| Compound | Space group | Method | Remark | Result | experiment |
|---|---|---|---|---|---|
| cubic Ba2SrIrO6 | Fm-3m, No. 225 | r²SCAN | - | heat of formation -2.30 eV/atom | - |
| hexagonal BaYO(BO3) | P-6m2, No. 187 | DD-r2SCANH with spin-orbit coupling | - | theoretical bandgap energy 6.99 eV | - |
| rock-salt sodium fluoride | - | GGA-PBE | - | bulk modulus 45 GPa | bulk modulus = 49 GPa (cubic, 293 K, polycrystal average from single-crystal data) |
| tetragonal La2Cu2Sb3As | P4mm, No. 99 | r2SCAN+rVV10 | - | atomic volume 23.7 A^3/atom | - |
| trigonal BaTeO2F2 | P3121, No. 152 | GGA-PBE | - | crystallographic density D_x 4.85 g/cm^3; formation energy ΔE_cp relative to the most competing phases 169 meV per atom; cohesive energy per atom 4.42 eV/atom | - |
| La2Ni8P | Amm2 | r²SCAN | the magnetic order is undecided | total magnetic moment per atom 0.00 μ_B/atom | - |
| CdV2O6 | Cmce | r2SCAN+rVV10 | - | bulk modulus 42 GPa | - |
| Hf2W2C3N | P63/mmc | GGA-PBE | - | modulus of rigidity 191 GPa; elastic modulus (E) 474 GPa | - |
| CrNbN2 | P-6m2 | GGA-PBE | - | atomic volume 9.8 A^3/atom | - |
| monoclinic Cs5V2Sb2As2 | C2/m, No. 12 | r2SCAN+rVV10 | - | atomic volume 36.1 A^3/atom | - |
| La3Sb2Te4 | Pmmn | r²SCAN | - | heat of formation -1.54 eV/atom | - |
| rhombohedral Sn2Sb4Te5 | R-3m, No. 166 | GGA-PBE | - | heat of formation -0.16 eV/atom | - |
| cubic Hg3O2Cl2 | I213, No. 199 | r2SCAN+rVV10 | - | heat of formation -0.53 eV/atom | - |
| monoclinic cadmium(II) oxalate | P21/c, No. 14 | HSE06 | - | atomic volume 12.3 A^3/atom | volume = 11.66 Å³/atom (293 K, diffraction) |
| tetragonal LaBiO2Te | I4mm, No. 107 | r2SCAN+D4 | - | total magnetic moment per atom 0.00 μ_B/atom | - |
| orthorhombic RbBaInTe3 | Cmcm, No. 63 | GGA-PBE | - | crystallographic density D_x 4.41 g/cm^3; formation energy ΔE_cp relative to the most competing phases 25 meV per atom; cohesive energy per atom 3.09 eV/atom | - |